Within r²SCAN, orthorhombic ordered Cd0.2Zn0.8O (Immm) (remark: doubtful) is found to have a hole effective mass (harmonic mean over directions) of 1.045 m₀. InGa3Al2As2Sb4 (P1) (P1 order with 50% unlike pairs) was studied in HSE06, where its length of lattice vector a equals 7.423 Å, its lattice constant b equals 7.411 Å, its lattice parameter c equals 7.425 Å, its density equals 5.050 g/cc and its average nearest-neighbor distance ⟨dNN⟩ equals 2.545 Å. Within r²SCAN, monoclinic Sc3InGa2Al4P10 (C2) is found to have an effective mass of electrons of 0.57 m₀. rhombohedral CoNi (R-3m) was studied in GGA-PBEsol, where its density equals 9.427 g/cc, its average nearest-neighbor distance ⟨dNN⟩ equals 2.440 Å, its length of lattice vector a equals 2.440 Å, its lattice parameter c equals 12.05 Å and its shortest Ni–X distance (X any atom) equals 2.440 Å. Within vdW-DF2, rhombohedral Ba2LaRuO6 (R-3) (uniaxial ε_[1-100] = +1.6%, ε⊥ = 0) is found to have a largest local spin magnetic moment μ_spin of 1.911 Bohr magnetons. As measured, unstrained Ba2LaRuO6 (P-1) has an ordered moment of 1.96 μB (powder, for Ru, neutron diffraction). Within EAM (force field), Pt3Ag5 (Cmmm) (remark: without LO-TO splitting) is found to have an ω_max(Γ) of 199 1/cm. orthorhombic Cu2HgSnSSe3 (Aem2) was studied in r²SCAN, where its V/N equals 24.0 Å^3/atom. Cs2Li4UO6 (P-3m1) was studied in HSE06, where its density equals 5.441 g/cc, its average nearest-neighbor distance ⟨dNN⟩ equals 2.231 Å, its length of lattice vector a equals 6.175 Å, its lattice parameter c equals 5.800 Å and its mean distance between the cesium site and the 3 closest atoms equals 2.838 Å. Within SCAN, monoclinic AgCu3 (C2/m) is found to have a density of electronic states g(E) within roughly 0.2 eV on either side of the Fermi level of 0.282 states/eV per atom and an average Fermi velocity of 10.62 10⁵ m/s. tetragonal Pb4CdTe5 (I4/mmm) was studied in TM, where its onset of the high-absorption region (α ≥ 10/μm) equals 1.308 eV, its spectral reflectance at 589 nm equals 63.83 %, its index of refraction n for 589 nm light equals 5.191, its Im(ñ) at 589 nm equals 4.369, its index of refraction n for 193 nm light equals 1.319 and its Im(ñ) at 193 nm equals 1.968. Within r²SCAN, tetragonal La3Mn2O7 (I4/mmm) is found to have a V/N of 13.2 Å^3/atom. Zr2TeSe (P21/m) was studied in GGA-PBEsol, where its density of electronic states g(E) within roughly 0.4 eV on either side of the Fermi level equals 0.472 states/eV per atom and its energy per atom referenced to the Pmc21 atomic arrangement equals -45.96 meV per atom. stannite Cu2ZnGeSe4 (I-42m) (under 0.5 GPa pressure) was studied in PET-OMAD-S (machine-learned potential), where its V/N equals 21.2 Å^3/atom. Experiment gives Cu2ZnGeSe4 (I-42m) at ambient pressure a volume of 21.73 Å³/atom (diffraction). Within PBE0, triclinic C4Cl4S3 (P-1) (+1.5% biaxial strain parallel to (001)) is found to have a calculated smallest direct gap of 4.053 eV. Cd5ZnS2Te4 (P3m1) was studied in Stillinger-Weber (force field), where its lowest Γ-point phonon frequency excluding acoustic modes (imaginary reported as negative) equals 29.58 1/cm. trigonal Hf2PdNi3Al2 (P3m1) was studied in LAK, where its calculated Eg equals 0.00 eV. monoclinic Rb3KCu2As2 (Pm) was studied in r²SCAN, where its V/N equals 30.3 Å^3/atom. hexagonal CsYbS2 (P6_3/mmc) was studied in r²SCAN, where its elastic stiffness coefficient c33 equals 97.37 GPa, its elastic stiffness coefficient c44 equals 25.99 GPa, its νH equals 0.247, its polycrystalline longitudinal elastic wave velocity vl equals 3.974 km/s, its vt (polycrystal) equals 2.303 km/s and its Debye temperature derived from elastic moduli equals 250.8 K. Within r²SCAN, monoclinic MnFeB8 (P2/m) is found to have a net magnetization of 0.05 μB/atom. trigonal Ga3AlSe3S (P3m1) (under 4.5 GPa pressure) was studied in r2SCAN+D3(BJ), where its V/N equals 21.5 Å^3/atom. Within MACE-MPA-0 (machine-learned potential), Cr3Si-type Mo3Al (uniaxially strained by +1% along [111]) is found to have an elastic strain energy of 1.041 meV per atom and a uniaxial stress (tension positive) of 2.156 GPa. orthorhombic Y3TaO7 (Cmcm) (shear strain of +6.75% between the [001] and [100] directions) was studied in GGA-PBEsol, where its effective mass of electrons equals 0.92 m₀. rhombohedral TiNb3Co7Al (R3m) was studied in PBEsol+DMFT, where its largest persistent d-electron local moment in the paramagnet equals 0.329 Bohr magnetons, its maximum equal-time d-shell moment equals 1.760 Bohr magnetons and its quasiparticle mass renormalization equals 1.365. ScAl3S4F4 (P3m1) was studied in r2SCAN+D3(BJ), where its effective mass of electrons equals 1.01 m₀. CoNi3 (I4/mmm) was studied in r²SCAN, where its ΔEf equals 0.00 eV per atom. orthorhombic Co2PtPd (Pmmm) was studied in EAM (force field), where its V/N equals 13.0 Å^3/atom. Hf3Si3N8 (C2) was studied in PET-MAD-S 1.6+D3(BJ) (machine-learned potential), where its V/N equals 11.5 Å^3/atom. CaIn2BaCl6 (R3) (on the lattice of CaIn2PbCl6) was studied in MS2, where its effective mass of electrons equals 0.97 m₀. B2 PbSe was studied in rSCAN, where its density of electronic states g(E) within roughly 0.2 eV on either side of the Fermi level equals 0.377 states/eV per atom and its average Fermi velocity equals 4.403 10⁵ m/s. SrBi2PbO6 (R3) was studied in r²SCAN (remark: doubtful), where its effective mass of electrons equals 3.53 m₀. Within r²SCAN, triclinic BaSbH (P1) (-3% biaxial strain parallel to (010)) (remark: doubtful) is found to have an effective mass of electrons of 0.16 m₀. Within r²SCAN, Sr2CuPd3P4 (P-4m2) (+3% biaxial strain in the (001) plane) is found to have a relative change in the (001) interplanar spacing of -2.928 %.